* LuNi₄Sn (No. 216): r²SCAN net spin moment 0.0 μ_B/atom
* AlIn3As4 on GaAs at −0.5% strain, cation first: GGA-PBEsol magnitude of the barrier-layer strain εb 5.89 %
* CaPd₆Bi (No. 51): r²SCAN atomic volume 17 Å³ per atom
* Nd3CuAl5 (P2/m), compare: mixture: PBEsol against the same mixture formation energy with respect to competing phases (PBEsol) 40 meV per atom
* ZrS2Cl2 (P21/c): HSE06+D3 calculated bandgap 2.2 eV
* CuAlO₂ doped to 10^16.6 cm⁻³ with magnesium and prepared at a growth temperature of 1080 °C, a copper share of 1 and an anion share of 0.6: VASP (PBEsol) (remark: in holes, at the solubility limit) log10 of the doping limit per cubic centimeter 20.70
* Zr₂Ir₆Pt₇Al₅(001) (No. 123): r²SCAN surface energy 2.1 J/m2
* KPa₄Sb₅ (No. 166): GGA-PBE density 8.18 g/cc, energy relative to competing phases 71 meV per atom, cohesive energy Ec 4.66 eV/atom, N(EF) 1.45 per eV per atom
* CuSb₂Se₄(0001) (No. 164): GGA-PBE surface energy 0.0 J/m2
* Li3MgAlTe2Se2 (P21/c): r2SCAN+rVV10 calculated bandgap 2.9 eV
* NaCa₂YO₄ (No. 139): r²SCAN energy relative to competing phases 9 meV per atom
* rock-salt ZrN (Fm-3m): r2SCAN+rVV10 atomic volume 12 Å³ per atom; vs observed: volume = 11.99 Å³/atom (diffraction)